Computed values

- C4 Co1 Sc3 in Immm, -1% strain applied along the [100] axis: SCAN D(E) averaged from about 0.2 eV below to about 0.2 eV above E<sub>F</sub> 0.345 states/eV per atom
- Br1 N1 Ni2 in P3m1, pressure: 20 GPa: PBE D(E) averaged from about 0.2 eV below to about 0.2 eV above E<sub>F</sub> 0.924 states/eV per atom
- InP in R-3m: PBE calculated band gap 0.44 eV; vs lab value: InP (cubic (-43m), F-43m): band gap = 1.35 eV
- Fe4N in P-43m: PBE D(E) averaged from about 0.2 eV below to about 0.2 eV above E<sub>F</sub> 1.228 states/eV per atom, spin polarization near the Fermi level -44.49 %, maximum local spin moment 2.186 μ_B; vs lab value: Fe4N (E2_1 cubic, Pm-3m): ordered moment = 2.98 μB (for Fe, 1a site)
- Nb6CN2 in P312: PET-MAD-S 1.6 (machine-learned potential) enthalpy of formation -0.91 eV per atom
- C3 N3 Ta4 V2 in P-62m: SevenNet-l3i5 (machine-learned potential) bulk modulus 268 GPa
- Al3 As2 N1 in I-4m2: HSE06@PBE calculated band gap 0.99 eV
- C1 N3 Ti4 in Pm-3m, pressure: 2.5 GPa: r²SCAN D(E) averaged from about 0.2 eV below to about 0.2 eV above E<sub>F</sub> 0.363 states/eV per atom
- NbSnS4 in Cmmm: PW91 mean atomic volume 23.0 Å^3/atom
- rutile GeO2 in P42/mnm, +1% biaxial strain in the (001) plane: rigid-ion Morse (force field) strain energy per atom 2.829 meV/atom, average of the two in-plane principal stresses (tension taken as positive) 4.702 GPa
- Ba2 F12 Ta1 Y1 in C222, +1% strain applied along the [010] axis: HSE06@PBE calculated lowest direct bandgap 7.350 eV
- MoP (molybdenum monophosphide) in P-6m2: r²SCAN D(E) averaged from about 0.2 eV below to about 0.2 eV above E<sub>F</sub> 0.372 states/eV per atom, ⟨v<sub>F</sub>⟩ 6.411 10⁵ m/s, direction-averaged ω<sub>p</sub> 5.500 eV, ω<sub>p</sub> (basal plane) 5.177 eV, c-axis Drude plasma frequency 6.094 eV, (ρλ)_avg over directions 11.48 10⁻¹⁶ Ω m²
- Ge3Si in P-4m2, -0.75% uniaxial strain along [100]: TASK calculated lowest direct bandgap 1.181 eV
- rhombohedral perovskite lanthanum gallium oxide, constrained to the GdGaO<sub>3</sub> lattice: PBE mean nearest-neighbour (NN) spacing 2.061 angstrom, mean La-site bond distance (CN = 6) 2.584 angstrom
- ordered ZrS<sub>0.5</sub>Se<sub>1.5</sub> in P3m1, constrained to the Mo<sub>2</sub>SSe<sub>3</sub> lattice: PBE+D3(BJ) calculated band gap 0.00 eV
- Ba2 Hf1 O6 Zr1 in Fm-3m, +1.5% strain applied along the [110] axis: RPBE calculated band gap 3.21 eV
- β-gallium monosulfide in P6<sub>3</sub>/mmc, -1.6% biaxial strain parallel to (0001): PBE+D3(BJ) strain along the (0001) plane normal 0.743 %
- Ga6 S5 Se1 in Cm: PBE+D3(BJ) unit-cell edge length a 15.64 angstrom, cell length b 3.646 angstrom, unit-cell edge length c 11.44 angstrom, ρ<sub>calc</sub> 4.083 g/cm³, mean nearest-neighbour (NN) spacing 2.369 angstrom, conventional-cell β 124.9 deg
- ordered Mg<sub>0.25</sub>Zn<sub>0.75</sub>O in Cm, +4.5% biaxial strain parallel to (001), zero out-of-plane strain: PW91 effective mass of electrons 0.18 m0
- K2 Mn1 O3 Rb1 in C2/m: r²SCAN maximum local spin moment 3.530 μ_B
- Au in Fm-3m: LDA elastic stiffness coefficient c<sub>44</sub> 36.95 GPa, Poisson's ratio (Hill) 0.439, isotropic aggregate V<sub>P</sub> 3.396 km/s, shear sound speed (polycrystalline) 1.124 km/s, θ<sub>D</sub> from elastic constants 149.1 K; vs lab value: C44 = 42 GPa (fcc), Poisson's ratio = 0.42 (hard drawn), longitudinal speed of sound = 3.2 km/s, transverse speed of sound = 1.2 km/s (approximate), Debye temperature = 165 K (fcc)
- tetragonal LaC2 in I4/mmm: PBE+D3(BJ) mean atomic volume 16.8 Å^3/atom; vs lab value: volume = 16.95 Å³/atom (diffraction)
- C6 Si5 Sn1 in P3m1, -1.6% biaxial strain parallel to (0001): PBEsol calculated band gap 0.49 eV
- BiOF (bismuthyl fluoride) in R-3m, -1.2% biaxial strain parallel to (0001): WC calculated band gap 2.88 eV; vs lab value: unstrained BiOF (matlockite (PbFCl) type, P4/nmm): band gap = 3.6 eV
- nickeline (nickel monoarsenide) in P6<sub>3</sub>/mmc, pressure: 10 GPa: revPBE D(E) averaged from about 0.2 eV below to about 0.2 eV above E<sub>F</sub> 0.532 states/eV per atom, ⟨v<sub>F</sub>⟩ 5.592 10⁵ m/s
- B1 Rb1 Se3 in P2<sub>1</sub>/c, -0.8% biaxial strain parallel to (100): r²SCAN reciprocal of the direction-averaged inverse hole effective mass 1.136 m0, strain energy per atom 0.541 meV/atom, average of the two in-plane principal stresses (tension taken as positive) -0.365 GPa
- NbO (niobium(II) oxide) in Pm-3m: LDA calculated band gap 0.00 eV; vs lab value: band gap = 0 eV (NaCl type, a metal, no gap)
- CoIrSi2 in P21: MACE-MPA-0 (machine-learned potential) shear modulus (VRH average) 109.0 GPa, polycrystalline Young's modulus (Hill) 287.9 GPa, Poisson's ratio (Hill) 0.321, isotropic aggregate V<sub>P</sub> 6.263 km/s, shear sound speed (polycrystalline) 3.217 km/s, θ<sub>D</sub> from elastic constants 467.1 K
- Au1 In3 in Immm: LDA calculated band gap 0.00 eV
- CsSnClI2 in Pmmm: PET-OMAD-S (machine-learned potential) enthalpy of formation -1.18 eV per atom
- Co3 Ni1 Si4 in R3: PBE mean atomic volume 11.0 Å^3/atom
- ScVSe2Te2 in P-6m2, +2% biaxial strain in the (0001) plane: PBE+D3(BJ) magnetic moment per atom 0.15 Bohr magnetons per atom